Calculated properties

PBE0 gives 2H-tin disulfide (remark: of the electrons alone, at long wavelengths) an index of refraction of 2.28 and a birefringence Δn of 0.709. In the lab, it shows a refractive index of 2.85 (in the basal plane) and a size of the birefringence of 0.69 (CdI2 type, single crystal, at 690 nm). HSE06+D3 predicts that tetragonal PWO (remark: D3 may have made this false; of the electrons alone, at long wavelengths) has an index of refraction of 2.10 and a birefringence Δn of 0.0568. In the lab, it shows a refractive index of 2.16 (tetragonal) and a size of the birefringence of 0.08 (stolzite, at 589 nm). r2SCAN with independent particles and HSE06's gap, at 589 nm gives scheelite strontium tungstate (on the r2SCAN structure) an index of refraction of 1.94 and a birefringence Δn of 0.0322. Measurements on SrWO4 (I41/a) find a refractive index of 1.8897 (scheelite, single crystal, at 632.8 nm, in the basal plane, minimum deviation prism). B3LYP predicts that zinc-blende silicon carbide (remark: of the electrons alone, at long wavelengths) has an index of refraction of 2.49 and a birefringence Δn of 0.000. In the lab, it shows a refractive index of 2.6 (zincblende). In the lab, SiC (hexagonal (synthetic moissanite), P63mc) shows a size of the birefringence of 0.043 (single crystal, at 589 nm). B3LYP predicts that K2Mo3O10 [C2/c] (remark: of the electrons alone, at long wavelengths) has an index of refraction of 1.68 and a birefringence Δn of 0.0782. RPBE predicts that orthorhombic Gd211 [Pnma] (remark: of the electrons alone, at long wavelengths) has an index of refraction of 2.52 and a birefringence Δn of 0.409. GGA-PBEsol gives SmPO4 [P21/c] (remark: of the electrons alone, at long wavelengths) an index of refraction of 1.89 and a birefringence Δn of 0.0766. r2SCAN+rVV10 with independent particles and HSE06's gap, at 589 nm predicts that rock-salt sodium bromide (on the r2SCAN+rVV10 structure) has an index of refraction of 1.72 and a birefringence Δn of 0.000. In experiments on NaBr (Fm-3m), the refractive index is 1.615 (n_infinity, electronic long-wavelength limit). PBE0 gives wurtzite ZnO [P63mc] (remark: of the electrons alone, at long wavelengths) an index of refraction of 1.93 and a birefringence Δn of 0.0151. Experiment gives ZnO (P63mc) a refractive index of 2.013 (zincite, at 589 nm) and a size of the birefringence of 0.016 (zincite, at 589 nm, uniaxial positive). r²SCAN gives ceria (cerium dioxide) (remark: of the electrons alone, at long wavelengths) an index of refraction of 2.63 and a birefringence Δn of 0.000. When it is measured, the refractive index is 2.2 (fluorite, infrared). r2SCANh gives tetragonal bismuth oxyselenide [I4/mmm] (remark: of the electrons alone, at long wavelengths) an index of refraction of 3.20 and a birefringence Δn of 0.378. r2SCAN with independent particles and r2SCAN's gap predicts that chalcopyrite ZnSiAs2 [I-42d] (on the r2SCAN structure) (remark: at long wavelengths) has an index of refraction of 3.34 and a birefringence Δn of 0.0249. Experiment gives ZnSiAs2 (I-42d) a refractive index of 3.19 (chalcopyrite, at 10600 nm). HSE gives cubic lithium iodide [Fm-3m] (on the r2SCAN+rVV10 structure) (remark: on the structure from r²SCAN+rVV10, of the electrons alone, at long wavelengths) an index of refraction of 1.98 and a birefringence Δn of 0.000. As measured, it has a refractive index of 1.955 (at 589.3 nm). r²SCAN predicts that BaLa2ZnO5 [I4/mcm] (on the r2SCAN+rVV10 structure) (remark: of the electrons alone, at long wavelengths) has an index of refraction of 2.11 and a birefringence Δn of 0.0300. HSE predicts that wolframite-type manganese tungstate (on the r2SCAN+U structure) (remark: on the structure from r²SCAN+U, of the electrons alone, at long wavelengths) has an index of refraction of 2.17 and a birefringence Δn of 0.144. When it is measured, the refractive index is 2.22 (huebnerite, at 589 nm) and the size of the birefringence is 0.13 (hübnerite, single crystal, at 589 nm). BLYP predicts that zinc-blende ZnS (remark: of the electrons alone, at long wavelengths) has an index of refraction of 2.45 and a birefringence Δn of 0.000. As measured, ZnS (F-43m) has a refractive index of 2.37 (at 589 nm). As measured, ZnS (wurtzite, P63mc) has a size of the birefringence of 0.004 (single crystal, at 1400 nm). r²SCAN predicts that beta-Bi2Mo2O9 (remark: of the electrons alone, at long wavelengths) has an index of refraction of 2.23 and a birefringence Δn of 0.0465. PBE+U predicts that cubic perovskite rubidium manganese fluoride (remark: of the electrons alone, at long wavelengths) has an index of refraction of 1.54 and a birefringence Δn of 0.000. In the lab, it shows a refractive index of 1.459. HSEsol predicts that orthorhombic barium zinc fluoride [Cmc21] (remark: of the electrons alone, at long wavelengths) has an index of refraction of 1.53 and a birefringence Δn of 0.0318. As measured, it has a refractive index of 1.524 (at 530 nm, greatest principal value). HSE gives B1 lithium chloride (on the r2SCAN structure) (remark: on the structure from r²SCAN, of the electrons alone, at long wavelengths) an index of refraction of 1.68 and a birefringence Δn of 0.000. Experiment gives LiCl (Fm-3m) a refractive index of 1.66 (rocksalt, single crystal). GGA-PBEsol predicts that cubic bismuth germanate [I-43d] (remark: of the electrons alone, at long wavelengths) has an index of refraction of 2.16 and a birefringence Δn of 0.000. When Bi4Ge3O12 (I-43d) is measured, the refractive index is 2.15 (mean index). r2SCAN0 gives melilite-type Ca2ZnSi2O7 (remark: of the electrons alone, at long wavelengths) an index of refraction of 1.64 and a birefringence Δn of 0.00770. When it is measured, the refractive index is 1.6618 (at 589 nm, least principal value). HSEsol gives rhombohedral Bi2Te3 [R-3m] (remark: of the electrons alone, at long wavelengths) an index of refraction of 5.02 and a birefringence Δn of 0.937. Experimentally, it has a refractive index of 9.2. r2SCAN0 predicts that cubic double perovskite barium zinc tungstate (remark: of the electrons alone, at long wavelengths) has an index of refraction of 2.03 and a birefringence Δn of 0.000. GGA-PBEsol gives rhombohedral boron carbide (remark: of the electrons alone, at long wavelengths) an index of refraction of 2.90 and a birefringence Δn of 0.292. As measured, B4C (R-3m) has a refractive index of 3.19 (at 18500 nm). PBE0 gives cubic barium fluoride [Fm-3m] (remark: of the electrons alone, at long wavelengths) an index of refraction of 1.48 and a birefringence Δn of 0.000. As measured, it has a refractive index of 1.47 (nominal over transparency range). r2SCAN+D3 predicts that scheelite-type calcium molybdate [I41/a] (remark: of the electrons alone, at long wavelengths) has an index of refraction of 1.95 and a birefringence Δn of 0.00319. In the lab, it shows a refractive index of 1.974 (powellite, tetragonal, at 589 nm) and a size of the birefringence of 0.011 (powellite, at 589 nm). RPBE predicts that B1 potassium fluoride (remark: of the electrons alone, at long wavelengths) has an index of refraction of 1.37 and a birefringence Δn of 0.000. In experiments on it, the refractive index is 1.344 (cubic, at 5000 nm). RPBE predicts that orthorhombic LiMgVO4 [Cmcm] (remark: of the electrons alone, at long wavelengths) has an index of refraction of 1.87 and a birefringence Δn of 0.0234. HSE predicts that B3 beryllium telluride (remark: of the electrons alone, at long wavelengths) has an index of refraction of 2.61 and a birefringence Δn of 0.000. Experimentally, BeTe (F-43m) has a refractive index of 2.65 (at 589 nm). r²SCAN gives diamond-cubic germanium [Fd-3m] (on the r2SCAN+D4 structure) (remark: of the electrons alone, at long wavelengths) an index of refraction of 4.12 and a birefringence Δn of 0.000. When it is measured, the refractive index is 4 (rounded). PBE+D3 gives NH6AsO4 [I-42d] (remark: of the electrons alone, at long wavelengths) an index of refraction of 1.61 and a birefringence Δn of 0.102. Experimentally, NH6AsO4 (I-42d) has a refractive index of 1.578 (tetragonal, at 589 nm, in the basal plane, 298 K).